Task: estimate the WC result for SrSbAs (P3m1) (on the lattice of BaSbAs) (remark: doubtful).
Answer: mean Fermi velocity 5.564 10⁵ m/s

Task: estimate the DFT (PBEsol) result for VZrB₄ (Immm).
Answer: density of states within about 0.2 eV of the Fermi level 0.363 states/eV per atom, shear modulus (Hill average) 232.8 GPa, Young's modulus (Hill average) 539.2 GPa, Drude plasma energy (mean over directions) 5.195 eV, resistivity times mean free path, ρλ (mean over directions) 10.07 10⁻¹⁶ Ω m² and Poisson's ratio (Hill average) 0.158

Q: What does SevenNet-0 (machine-learned potential) give for ordered In₁.₅Al₀.₅Se₃ (R3) (-1.5% equibiaxial strain in (0001))?
A: The volume is 25.2 Å³ per atom.

Task: estimate the vdW-DF3-opt1 result for alpha-iron disilicide (+1% uniaxial deformation along [001]).
Answer: calculated band gap 0.00 eV
As measured, unstrained FeSi2 (Cmce) has a band gap of 0.87 eV (direct, optical absorption).

Task: estimate the PET-MAD-S 1.6 (machine-learned potential) result for Mg₄PbSeTe₄ (I4/mmm) (remark: without LO-TO splitting).
Answer: highest zone-center phonon frequency 208 cm⁻¹

Q: What does PET-OMAD-S (machine-learned potential) give for PbZnP₂ (I4̄2d)?
A: The elastic constant C44 is 39.58 GPa, the Poisson's ratio (Hill average) is 0.291, the longitudinal speed of sound in a polycrystal is 4.120 km/s, the transverse speed of sound in a polycrystal is 2.236 km/s and the elastic Debye temperature is 259.5 K.

Task: estimate the DFT (PBEsol) result for foordite tin niobate (-1.2% uniaxial deformation along [100]).
Answer: volume 12.8 Å³ per atom
In the lab, unstrained SnNb2O6 (C2/c) shows a volume of 12.87 Å³/atom (diffraction).

Q: What does DFT (LDA) give for MnV₃Ta₂ (R3̄m)?
A: The volume is 13.8 Å³ per atom.